{"compound": "face-centered cubic yttrium", "method": "GGA-PBEsol", "mean atomic volume [Å³ per atom]": 30.8, "experiment": "Y (P63/mmc): volume 33.79 Å³/atom (diffraction)"}
{"compound": "LaFCl2", "space_group": "P6_3/mmc, no. 194", "method": "rVV10", "mean atomic volume [Å³ per atom]": 24.0}
{"compound": "Y3Sc2GaN6", "space_group": "P4/mmm, no. 123", "method": "optB88-vdW", "mean atomic volume [Å³ per atom]": 13.0}
{"compound": "GaAlAsSb", "space_group": "P3m1, no. 156", "system": "2 GPa", "method": "MS2", "mean atomic volume [Å³ per atom]": 25.0}
{"compound": "Fr2CuCl5", "space_group": "P4/mmm, no. 123", "method": "r²SCAN", "mean atomic volume [Å³ per atom]": 34.6}
{"compound": "beta-HgS", "space_group": "F-43m", "method": "WC", "mean atomic volume [Å³ per atom]": 25.1, "experiment": "volume 25.05 Å³/atom (diffraction)"}
{"compound": "Rh3NiGa2", "space_group": "Cmmm, no. 65", "method": "HSE", "mean atomic volume [Å³ per atom]": 13.2}
{"compound": "BaAlNiGe2", "space_group": "F222, no. 22", "method": "BEEF-vdW", "mean atomic volume [Å³ per atom]": 21.2}
{"compound": "B1 aluminum nitride", "method": "AFQMC", "mean atomic volume [Å³ per atom]": 8.3, "experiment": "AlN (P63mc): volume 10.43 Å³/atom (diffraction)"}
{"compound": "inverse perovskite Sc3InN", "method": "HISS", "mean atomic volume [Å³ per atom]": 17.5, "experiment": "volume 17.60 Å³/atom (diffraction)"}
{"compound": "wolframite-type nickel molybdate", "system": "uniaxial strain ∥ [100]: +2.4%", "method": "HSEsol", "remark": "not the ground state", "mean atomic volume [Å³ per atom]": 10.3}
{"compound": "MgB2SiO6", "space_group": "R-3, no. 148", "method": "MACE-MPA-0 (machine-learned potential)", "mean atomic volume [Å³ per atom]": 8.5}
{"compound": "KAu2PSe4", "space_group": "I222", "system": "at 1.5 GPa", "method": "PET-OMat-S (machine-learned potential)", "mean atomic volume [Å³ per atom]": 27.2}
{"compound": "Mo6PtCu", "space_group": "Pm-3, no. 200", "method": "r²SCAN", "mean atomic volume [Å³ per atom]": 15.1}
{"compound": "HfZr2Co3Zn3In3", "space_group": "Imm2", "system": "+1% biaxial strain in the (001) plane", "method": "PET-MAD-S 1.6 (machine-learned potential)", "mean atomic volume [Å³ per atom]": 16.3}
{"compound": "Ge2C", "space_group": "Imm2", "method": "PET-MAD-S 1.6 (machine-learned potential)", "mean atomic volume [Å³ per atom]": 14.9}
{"compound": "Pb3CdSnTe5", "space_group": "R3m, no. 160", "method": "GGA-PBEsol", "mean atomic volume [Å³ per atom]": 31.6}
{"compound": "Cd4Zn2Al", "space_group": "I4/mmm, no. 139", "method": "optB86b-vdW", "mean atomic volume [Å³ per atom]": 20.7}
{"compound": "BSCl", "space_group": "P2_1/m, no. 11", "method": "HSE06+D3", "mean atomic volume [Å³ per atom]": 19.9}
{"compound": "CsIO3 (cesium iodate)", "space_group": "Pmn2_1, no. 31", "method": "HSE", "mean atomic volume [Å³ per atom]": 21.3, "experiment": "CsIO3 (R3m): volume 20.37 Å³/atom (296 K, diffraction)"}
{"compound": "PdCu2Al", "space_group": "P4/mmm, no. 123", "method": "GGA-PBEsol", "mean atomic volume [Å³ per atom]": 12.8}
{"compound": "TeO3 (tellurium trioxide)", "space_group": "R-3c, no. 167", "system": "4 GPa", "method": "r²SCAN", "mean atomic volume [Å³ per atom]": 11.1, "experiment": "TeO3 (R-3c) at ambient pressure: volume 11.27 Å³/atom (diffraction)"}
{"compound": "FrBaF3", "space_group": "R3c, no. 161", "method": "PBE0+SOC", "mean atomic volume [Å³ per atom]": 25.7}
{"compound": "NiSiGe", "space_group": "F-43m", "method": "r²SCAN", "mean atomic volume [Å³ per atom]": 14.2}
{"compound": "InAl4As2P3", "space_group": "R3m, no. 160", "method": "GFN1-xTB (tight binding)", "mean atomic volume [Å³ per atom]": 22.3}
{"compound": "Au3In4", "space_group": "R-3m, no. 166", "method": "GGA-PBEsol", "mean atomic volume [Å³ per atom]": 22.0}
{"compound": "W3Rh2Pt", "space_group": "P4/mmm, no. 123", "method": "GGA-PBEsol", "mean atomic volume [Å³ per atom]": 14.6}
{"compound": "Sc2InAlN4", "space_group": "Pm, no. 6", "system": "(010) biaxial strain, ε = +1.5%", "method": "r2SCAN+rVV10", "mean atomic volume [Å³ per atom]": 13.7}
{"compound": "Zr3N2", "space_group": "R-3m, no. 166", "system": "1.5 GPa", "method": "GGA-PBEsol", "mean atomic volume [Å³ per atom]": 14.1}
{"compound": "NbRu2Al", "space_group": "Fm-3m", "system": "+1.5% uniaxial strain along [111]", "method": "optB88-vdW", "mean atomic volume [Å³ per atom]": 15.0, "experiment": "unstrained NbRu2Al (Fm-3m): volume 14.43 Å³/atom (diffraction)"}
{"compound": "zircon-type hafnium silicate", "system": "(110) biaxial strain, ε = +1%", "method": "GGA-PBEsol", "mean atomic volume [Å³ per atom]": 10.9, "experiment": "unstrained HfSiO4 (I41/amd): volume 10.73 Å³/atom (diffraction)"}
{"compound": "RhNiIn2", "space_group": "Fm-3m, no. 225", "method": "PET-OMat-S (machine-learned potential)", "mean atomic volume [Å³ per atom]": 16.4}